{"formula": "Al1 Ge1 La1", "sg": "P-6m2, no. 187", "xc": "WC", "cell volume per atom [Å^3/atom]": 23.0, "experimental value": "Al1 Ge1 La1 (I41md): volume 23.23 Å³/atom (diffraction)"}
{"formula": "β-C2H2O4", "case": "under 4 GPa pressure", "xc": "rVV10", "remark": "without LO-TO splitting", "highest phonon wavenumber at q = 0 (without LO–TO splitting) [1/cm]": 2694}
{"formula": "lutetium copper tin sulfide (LuCuSnS3)", "sg": "P21/m, no. 11", "xc": "GGA-PBEsol", "mass density [g/cm³]": 6.281, "nearest-neighbor distance averaged over all atoms [Å]": 2.435, "unit cell dimension a [Å]": 3.835, "lattice parameter b [Å]": 9.866, "lattice parameter c [Å]": 6.604, "conventional unit cell angle β [deg]": 106.3}
{"formula": "ordered PbSe0.8Te0.2", "sg": "C2/m, no. 12", "xc": "SevenNet-0 (machine-learned potential)", "lowest zone-centre optic mode frequency (negative when imaginary) [1/cm]": 31.61}
{"formula": "Cs-Na-Bi compound CsNa2Bi", "sg": "Pmmn, no. 59", "case": "-1.5% uniaxial deformation along [010]", "xc": "HSE06", "cell volume per atom [Å^3/atom]": 41.3}
{"formula": "Ru-Al compound RuAl7", "sg": "Cmmm, no. 65", "xc": "SG4", "cell volume per atom [Å^3/atom]": 15.0}
{"formula": "lithium cadmium aluminum telluride (LiCdAlTe3)", "sg": "Cm, no. 8", "xc": "SCAN", "remark": "doubtful: it includes the strain energy of another functional's geometry", "E_form [eV atom⁻¹]": -0.68}
{"formula": "Pb4HgS3Se2", "sg": "R3m", "xc": "MS-B86bl", "remark": "doubtful", "conduction-band effective mass [m_e]": 0.20}
{"formula": "ScLaRu2Sn2", "sg": "P4mm", "xc": "GGA-PBEsol", "resistivity ρ at 300 K [uOhm cm]": 55.7}
{"formula": "ordered LaCl1.5I1.5", "sg": "P-6, no. 174", "xc": "r²SCAN", "remark": "without LO-TO splitting", "highest phonon wavenumber at q = 0 (without LO–TO splitting) [1/cm]": 225}
{"formula": "ordered Sc0.25Ga0.25Al0.5N", "sg": "P3m1, no. 156", "case": "under 3 GPa pressure", "xc": "r²SCAN", "unit cell dimension a [Å]": 3.200, "lattice parameter c [Å]": 10.34, "mass density [g/cm³]": 4.066, "nearest-neighbor distance averaged over all atoms [Å]": 1.921, "shortest center-to-vertex distance in the N coordination polyhedron [Å]": 1.886, "first-shell N bond distance (max.) [Å]": 2.147}
{"formula": "ordered RhAsTe0.75S0.25", "sg": "Cm, no. 8", "case": "in the Rh4As4Se3S lattice", "xc": "GGA-PBEsol", "lowest zone-centre optic mode frequency (negative when imaginary) [1/cm]": 106.7}
{"formula": "Ru-Ga compound Ru3Ga", "sg": "I4/mmm, no. 139", "xc": "GGA-PBEsol", "E_form [eV atom⁻¹]": 0.01}
{"formula": "Al-Ru-Ga compound AlRuGa", "sg": "Pmmm, no. 47", "xc": "SOGGA", "cell volume per atom [Å^3/atom]": 16.4}
{"formula": "sodium hafnium iodide (Na2HfI6)", "sg": "R-3, no. 148", "xc": "GGA-PBEsol", "remark": "doubtful", "conduction-band effective mass [m_e]": 1.49}
{"formula": "NbIO4F2", "sg": "P1", "xc": "LDA", "remark": "doubtful: it includes the strain energy of another functional's geometry", "E_form [eV atom⁻¹]": -2.00}
{"formula": "hafnium zirconium platinum sulfide (HfZrPtS6)", "sg": "P3m1, no. 156", "xc": "rVV10", "E_form [eV atom⁻¹]": -1.29}
{"formula": "CaWO4", "sg": "P2/c", "case": "+0.8% biaxial strain in the (100) plane", "xc": "HSE06", "calculated min. direct gap [eV]": 5.088}
{"formula": "hafnium platinum sulfide (HfPt2S6)", "sg": "C2/m, no. 12", "xc": "r²SCAN", "remark": "doubtful", "conduction-band effective mass [m_e]": 0.81}
{"formula": "F1 La1 O3 Se1", "sg": "P-1, no. 2", "xc": "SevenNet-0 (machine-learned potential)", "lowest zone-centre optic mode frequency (negative when imaginary) [1/cm]": 41.39}
{"formula": "Mg1 Mn2 Se2 Te1", "sg": "Imm2, no. 44", "xc": "TM", "remark": "not the ground state", "magnetic moment per atom [μ_B/atom]": 1.67}
{"formula": "ordered HgS0.4Se0.2Te0.4", "sg": "I-4m2, no. 119", "xc": "PET-OMat-S+D3(BJ) (machine-learned potential)", "remark": "without LO-TO splitting", "highest phonon wavenumber at q = 0 (without LO–TO splitting) [1/cm]": 226}
{"formula": "ordered Cs0.5K0.5InCl3", "sg": "R3, no. 146", "xc": "r²SCAN+D3(BJ)-ATM", "remark": "doubtful: the cell and its end members may not have kept one structure", "ΔH_mix relative to KInCl3 (R3) and CsInCl3 (R3) [meV/atom]": 5.082}
{"formula": "Al2 As1 Cu1 Se2", "sg": "I-4m2, no. 119", "xc": "M05-2X", "calculated min. direct gap [eV]": 4.442}
{"formula": "lanthanum gallium telluride (La2GaTe)", "sg": "Cmcm, no. 63", "xc": "HSE06", "density of electronic states g(E) within roughly 0.2 eV on either side of the Fermi level [states/eV per atom]": 0.494}
{"formula": "ordered Sr0.5Ca0.5PtGa", "sg": "P-3m1, no. 164", "xc": "MACE-MPA-0 (machine-learned potential)", "cell volume per atom [Å^3/atom]": 23.0}
{"formula": "Mn1 Pb1 Se1 Te1", "sg": "Pmn21, no. 31", "xc": "HSE06", "remark": "not the ground state", "maximum atom-resolved spin moment [Bohr magnetons]": 4.513}
{"formula": "Mg3SnSe4", "sg": "Cmmm", "xc": "GGA-PBEsol", "E_form [eV atom⁻¹]": -1.01}
{"formula": "rock-salt NaCl", "sg": "Fm-3m, no. 225", "case": "(110) in-plane biaxial strain of +2.4%", "xc": "r²SCAN", "strain-induced change in total energy [meV/atom]": 3.265, "average in-plane stress (σ_xx + σ_yy)/2 (tensile > 0) [GPa]": 1.271}
{"formula": "ordered Sc0.4Ga0.2Al0.4N", "sg": "R-3m, no. 166", "xc": "HSE06", "remark": "doubtful: it includes the strain energy of another functional's geometry", "E_form [eV atom⁻¹]": -1.32}
{"formula": "lutetium telluride (Lu2Te3)", "sg": "P21/m, no. 11", "xc": "revTPSS", "remark": "doubtful: it includes the strain energy of another functional's geometry", "E_form [eV atom⁻¹]": -1.45}
{"formula": "pyrochlore Lu2V2O7", "sg": "Fd-3m", "case": "+2.4% uniaxial strain along [110], other dimensions held", "xc": "r²SCAN", "nearest-neighbor distance averaged over all atoms [Å]": 1.995, "shortest center-to-vertex distance in the V coordination polyhedron [Å]": 1.920, "first-shell V bond distance (max.) [Å]": 1.969}